crystal; symmetry; case; experiment; method; remark; result
La4N3F3; P2/m; -; -; HSEsol; -; computed band gap 1.85 eV
ordered Sn0.5Ge0.5O2; Cmmm; (001) in-plane biaxial strain of +3%, no out-of-plane cell relaxation; -; PBE+D3(BJ); -; min. optical phonon freq. at Γ (imag. as negative) 129.8 cm-1
Ge2PBr; -; sheet, -1% biaxial strain in its plane; -; PBEsol; -; me* 0.33 m0
Zr-Pb compound ZrPb3; I4/mmm; -; -; PBEsol; without LO-TO splitting; ω_max(Γ) 127 cm-1
LaScAl2O6 (lanthanum scandium aluminum oxide); I-42m; -; -; HSE06; -; computed minimum vertical band gap 4.699 eV
ordered Ta0.5Nb0.5C; P-6; (0001) biaxial strain, ε = -0.8%; -; LAK; -; density of electronic states g(E) within roughly 0.4 eV on either side of the Fermi level 0.429 states/eV per atom
AuSbTe2; R3m; (11-20) in-plane biaxial strain of -4.5%, no out-of-plane cell relaxation; -; PBE; -; "nearest-neighbor distance averaged over all atoms 2.825 Å; shortest bond length from Te to its first coordination sphere 2.767 Å; longest Te bond length in the first coordination shell 3.189 Å"
C11b MoSi2; -; -; highest zone-centre phonon = 440 cm⁻¹ (Raman scattering); MACE-MPA-0 (machine-learned potential); without LO-TO splitting; ω_max(Γ) 387 cm-1